{"formula": "NiMo3B3", "sg": "#63", "case": "face: (1 3 0), rich: Mo", "xc": "DFT-r2SCAN", "surface energy of the most stable (130) termination in the Mo-rich limit [J/m²]": 3.04, "work function Φ of the lowest-energy (130) surface termination at the Mo-rich limit [eV]": 4.85}
{"formula": "Al7Au4Y3", "sg": "#71", "xc": "DFT-r2SCAN", "volumetric mass density [g/cm³]": 7.66, "energy relative to the most stable decomposition products [meV per atom]": 54, "cohesive energy E_c [eV per atom]": 4.35, "Fermi-level density of states [per eV per atom]": 0.31}
{"formula": "InSr2N", "sg": "#63", "xc": "DFT-r2SCAN", "bulk modulus K [GPa]": 39}
{"formula": "In4Mg6Sr", "sg": "#187", "xc": "DFT-PBEsol", "Wulff-averaged surface energy [J/m²]": 0.667, "Wulff area fraction of the main facet family [%]": 48, "flatness of the Wulff polyhedron": 1, "elongation of the equilibrium morphology": 1.15, "Wulff shape sphericity Ψ": 0.96, "E_form (5 nm NP) [eV per atom]": -0.061}
{"formula": "AuCsI2Cl", "sg": "#139", "xc": "r²SCAN+rVV10", "heat of formation [eV per atom]": -0.98}
{"formula": "ordered Mg0.5Hg0.5Te", "sg": "#122", "case": "(110)-oriented surface, slab: large", "xc": "the study of adsorption in HSE06+D4 (starting from r²SCAN+rVV10's structures)", "ΔE_ads(CO) at the HSE06-D4 level [eV]": -0.50}
{"formula": "TiRe3", "sg": "P4/mmm", "xc": "DFT-r2SCAN", "bulk modulus K [GPa]": 308}
{"formula": "AgZn2AlSe4", "sg": "I-42m", "xc": "DFT-r2SCAN", "volumetric mass density [g/cm³]": 5.11, "energy relative to the most stable decomposition products [meV per atom]": 10, "cohesive energy E_c [eV per atom]": 3.22}
{"formula": "CdHg4Te4Se", "sg": "#82", "xc": "r²SCAN+rVV10", "remark": "without spin-orbit coupling", "theoretical band gap [eV]": 0.00}
{"formula": "NiZnAs2O7", "sg": "#14", "xc": "r²SCAN+U", "heat of formation [eV per atom]": -1.47}
{"formula": "AlTi2N", "sg": "#194", "xc": "DFT-r2SCAN", "volume [Å³/atom]": 13.1}
{"formula": "AlSmCaO4", "sg": "#107", "xc": "r²SCAN+rVV10", "volume [Å³/atom]": 11.4}
{"formula": "Zr4N", "sg": "Cmce", "xc": "DFT-PBEsol", "volume [Å³/atom]": 18.8}
{"formula": "CdSb-type ZnAs", "xc": "DFT-HSE06", "theoretical smallest direct gap [eV]": 1.37, "theoretical band gap with SOC [eV]": 0.91, "expt.": "band gap = 0.9 eV (diffuse reflectance)"}
{"formula": "PtCo4", "sg": "#11", "xc": "r²SCAN+rVV10", "net spin moment [Bohr magnetons per atom]": 1.56}
{"formula": "ZrHfN", "sg": "#156", "xc": "DFT-r2SCAN", "volumetric mass density [g/cm³]": 9.85, "energy relative to the most stable decomposition products [meV per atom]": 20, "cohesive energy E_c [eV per atom]": 6.96, "Fermi-level density of states [per eV per atom]": 0.82}
{"formula": "D022-Al3Sc", "case": "(112)-oriented surface", "xc": "r²SCAN+rVV10", "workfunction [eV]": 3.76}
{"formula": "GdScO3", "sg": "Pnma", "case": "(001) surface", "xc": "DFT-r2SCAN", "surface energy per unit area [J/m²]": 1.51}
{"formula": "NbPr2LiO6", "sg": "#14", "xc": "DFT-r2SCAN", "volumetric mass density [g/cm³]": 6.25, "energy relative to the most stable decomposition products [meV per atom]": -3}
{"formula": "Sc5C2Cl9", "sg": "P-1", "xc": "DFT-r2SCAN", "remark": "with most of the surface rearranged", "Wulff area fraction of the main facet family [%]": 28, "Wulff shape sphericity Ψ": 0.82}
{"formula": "TiZr8Y7N16", "sg": "#2", "xc": "DFT-r2SCAN", "net spin moment [Bohr magnetons per atom]": 0.02}
{"formula": "Bi2TcY6", "sg": "#189", "xc": "DFT-r2SCAN", "bulk modulus K [GPa]": 62}
{"formula": "NiZnSi2O6", "sg": "#15", "xc": "r²SCAN+U, with HSE06's ε∞", "highest zone-centre phonon wavenumber with the longitudinal-optical (LO) correction [cm⁻¹]": 1129}
{"formula": "ScInS3", "sg": "Cmc21", "xc": "DFT-HSE06", "theoretical band gap [eV]": 2.79}
{"formula": "ReAl7Y24O48", "sg": "#1", "xc": "DFT-r2SCAN", "shear modulus G [GPa]": 67, "Young's modulus (Y) [GPa]": 175}
{"formula": "CuBeGaSe3", "sg": "Cm", "case": "(010) surface", "xc": "RPBE", "remark": "on (010), nearest to Ga and Se", "activation barrier E_a for dissociating gaseous H2 on the surface, calculated with the RPBE functional [eV]": 0.93, "H2 dissociation TS energy (RPBE) [eV]": 0.93, "DFT-RPBE energy of side-by-side H2 dissociation products [eV]": 0.44}
{"formula": "Pd3K2Se4", "sg": "#70", "xc": "r²SCAN+rVV10", "bulk modulus K [GPa]": 28}
{"formula": "inverse spinel Mg2TiO4", "sg": "Imma", "xc": "DFT-r2SCAN", "net spin moment [Bohr magnetons per atom]": 0.00}
{"formula": "Hf3TaGa2", "sg": "Fmm2", "case": "(101) surface", "xc": "DFT-r2SCAN", "surface energy per unit area [J/m²]": 2.21}
{"formula": "hexagonal Laves phase Fe2Hf", "xc": "DFT-r2SCAN", "shear modulus G [GPa]": 92, "Young's modulus (Y) [GPa]": 229}
{"formula": "quaternary Heusler MnCoNiSn", "sg": "F-43m", "xc": "r²SCAN+rVV10", "volume [Å³/atom]": 13.6}
{"formula": "Ti4C3", "sg": "Cmmm", "xc": "DFT-r2SCAN", "volume [Å³/atom]": 11.5}